r2SCAN meta-GGA run on LiNbIrSn in F-43m, No. 216 finished: maximum local magnetic moment = 0.74 μB, net magnetization = 0.18 T, modulus of the electron spin polarization P(E_F) = 99 %, min(E_non-FM) − E_FM = 55 meV per magnetic atom
r2SCAN meta-GGA run on CuFe3S5 in Cc finished: maximum local magnetic moment = 3.38 μB, net magnetization = 0.00 T
r2SCAN meta-GGA run on Yb3As2 in R-3, No. 148 finished: maximum local magnetic moment = 0.09 μB, net magnetization = 0.00 T, min(E_non-FM) − E_FM = 10 meV per magnetic atom
r2SCAN meta-GGA run on UNb4N5 in P6_3/mmc, No. 194 (remark: the magnetic order is undecided) finished: maximum local magnetic moment = 1.28 μB, net magnetization = 0.19 T, modulus of the electron spin polarization P(E_F) = 48 %, min(E_non-FM) − E_FM = 0.0 meV per magnetic atom
r2SCAN meta-GGA run on Co6Fe3Si3O16 in C2, No. 5 finished: maximum local magnetic moment = 3.61 μB, net magnetization = 0.94 T, min(E_non-FM) − E_FM = -89 meV per magnetic atom
r²SCAN+U run on Fe2IrO6 in P4_2/mnm, No. 136 finished: maximum local magnetic moment = 3.84 μB, net magnetization = 0.00 T, modulus of the electron spin polarization P(E_F) = 0.0 %, min(E_non-FM) − E_FM = -4 meV per magnetic atom
r2SCAN meta-GGA run on Fe7Co7Si2 in P-43m, No. 215 finished: maximum local magnetic moment = 2.86 μB, net magnetization = 1.95 T, modulus of the electron spin polarization P(E_F) = 8 %, min(E_non-FM) − E_FM = 153 meV per magnetic atom
r²SCAN+U run on Fe2O3 (diiron trioxide) in C2/m, No. 12 finished: maximum local magnetic moment = 3.91 μB, net magnetization = 0.00 T, min(E_non-FM) − E_FM = -254.7 meV per magnetic atom [observed: Fe2O3 (hematite, R-3c): ordered moment 4.9 μB (for Fe, bulk); Fe2O3 (γ (maghemite)): saturation magnetisation 0.547 T]
r²SCAN+rVV10 run on KBa2GdSe4 in I4/mmm, No. 139 finished: maximum local magnetic moment = 6.99 μB, net magnetization = 0.00 T, min(E_non-FM) − E_FM = -4 meV per magnetic atom
r2SCAN meta-GGA run on Na3Mn4O8 in C2/m, No. 12 finished: maximum local magnetic moment = 3.28 μB, net magnetization = 0.50 T, min(E_non-FM) − E_FM = -40 meV per magnetic atom
r2SCAN meta-GGA run on MnCrO3 in Im-3, No. 204 finished: maximum local magnetic moment = 4.54 μB, net magnetization = 1.08 T, modulus of the electron spin polarization P(E_F) = 100 %, min(E_non-FM) − E_FM = -14 meV per magnetic atom
r2SCAN meta-GGA run on Na4Fe2SiAs4 in I-42m, No. 121 finished: maximum local magnetic moment = 3.02 μB, net magnetization = 0.00 T, min(E_non-FM) − E_FM = -158 meV per magnetic atom
r2SCAN meta-GGA run on ThMnCoAs2 in I4/mmm, No. 139 finished: maximum local magnetic moment = 3.90 μB, net magnetization = 0.00 T, modulus of the electron spin polarization P(E_F) = 0.0 %, min(E_non-FM) − E_FM = -173 meV per magnetic atom
r²SCAN+U run on RbMnCl4 in P4/mmm finished: maximum local magnetic moment = 3.88 μB, net magnetization = 0.26 T, modulus of the electron spin polarization P(E_F) = 100 %, min(E_non-FM) − E_FM = 7 meV per magnetic atom
r²SCAN+U run on Ag2FeO3 in C2/m finished: maximum local magnetic moment = 3.98 μB, net magnetization = 0.00 T, min(E_non-FM) − E_FM = -26 meV per magnetic atom
r²SCAN+U run on double perovskite strontium chromium rhenium oxide in I4/m, No. 87 finished: maximum local magnetic moment = 2.26 μB, net magnetization = 0.10 T, modulus of the electron spin polarization P(E_F) = 100 % [observed: saturation moment per atom 0.086 μB (double perovskite, 4.2 K, at 5 T, 76.7% B-site order)]
r2SCAN meta-GGA run on SrCuSi2O6 in P4/m, No. 83 finished: maximum local magnetic moment = 0.67 μB, net magnetization = 0.00 T, min(E_non-FM) − E_FM = -7 meV per magnetic atom
DFT (PBE) run on CrNi7C in F-43m, No. 216 finished: maximum local magnetic moment = 2.84 μB, net magnetization = 0.54 T, modulus of the electron spin polarization P(E_F) = 14 %, min(E_non-FM) − E_FM = 74 meV per magnetic atom
r2SCAN meta-GGA run on Pd2MnSn in Fm-3m, No. 225 finished: maximum local magnetic moment = 4.21 μB, net magnetization = 0.79 T, modulus of the electron spin polarization P(E_F) = 11 %, min(E_non-FM) − E_FM = 33 meV per magnetic atom [observed: ordered moment 4.2 μB (for Mn), saturation moment per atom 1.058 μB (saturation magnetisation)]
r²SCAN+U+rVV10 run on FeNbI6 in P1, No. 1 (remark: the magnetic order is undecided) finished: maximum local magnetic moment = 3.59 μB, net magnetization = 0.12 T, min(E_non-FM) − E_FM = -6 meV per magnetic atom
r2SCAN meta-GGA run on Mn2IrGe in I-4m2 finished: maximum local magnetic moment = 3.64 μB, net magnetization = 0.00 T, modulus of the electron spin polarization P(E_F) = 0.0 %, min(E_non-FM) − E_FM = -233 meV per magnetic atom
r²SCAN+U run on Nd3Fe4O12 in Pm (remark: 4f moments left out) finished: maximum local magnetic moment = 3.66 μB, net magnetization = 0.00 T, modulus of the electron spin polarization P(E_F) = 0.0 %, min(E_non-FM) − E_FM = -22 meV per magnetic atom
r2SCAN meta-GGA run on NaFeS2 in I-42d finished: maximum local magnetic moment = 3.42 μB, net magnetization = 0.00 T, min(E_non-FM) − E_FM = -503.2 meV per magnetic atom
r2SCAN meta-GGA run on HgAlCrS4 in Imma, No. 74 finished: maximum local magnetic moment = 2.77 μB, net magnetization = 0.00 T, min(E_non-FM) − E_FM = -8 meV per magnetic atom